Calculated properties

AlB2-type hafnium diboride, +3% uniaxial deformation along [0001], cell otherwise fixed | PBEsol (remark: without LO-TO splitting) | highest zone-center phonon: 827 cm-1
magnesium oxide, (111) plane strained biaxially by -2.4% | PBE (remark: without LO-TO splitting) | highest zone-center phonon: 412 cm-1 [measured: unstrained MgO (rocksalt, Fm-3m): highest zone-centre phonon = 401 cm⁻¹ (powder, IR absorption)]
6H-cadmium iodide in #164, (0001) plane strained biaxially by +3% | PET-OMAD-S+D3(BJ) (machine-learned potential) (remark: without LO-TO splitting) | highest zone-center phonon: 141 cm-1
tetragonal Pb3Sn2ZnSe6 in #99 | PET-MAD-S 1.6 (machine-learned potential) (remark: without LO-TO splitting) | highest zone-center phonon: 208 cm-1
tetragonal HgZnTe2 in #115 | Stillinger-Weber (force field) (remark: without LO-TO splitting) | highest zone-center phonon: 260 cm-1
Tl2Te5 in I4/m | PET-OMat-S (machine-learned potential) (remark: without LO-TO splitting) | highest zone-center phonon: 143 cm-1
cubic Li2AuGe in #216 | PBE (remark: without LO-TO splitting) | highest zone-center phonon: 378 cm-1
Sr3NBi in Pm-3m | PET-OMAD-S (machine-learned potential) (remark: without LO-TO splitting) | highest zone-center phonon: 243 cm-1
hcp Pd in P63/mmc, +4.5% shear strain between [1-100] and [0001] | CHGNet 0.3.0 (machine-learned potential) (remark: without LO-TO splitting) | highest zone-center phonon: 173 cm-1
NbMnCoAl in F-43m, -1.5% biaxial strain in the (001) plane | MACE-MPA-0 (machine-learned potential) (remark: without LO-TO splitting) | highest zone-center phonon: 339 cm-1
hexagonal ZrSiC2 in #186 | PBE (remark: without LO-TO splitting) | highest zone-center phonon: 807 cm-1
trigonal CdSiCS in #156, -1.5% uniaxial deformation along [0001], cell otherwise fixed | PBE (remark: without LO-TO splitting) | highest zone-center phonon: 620 cm-1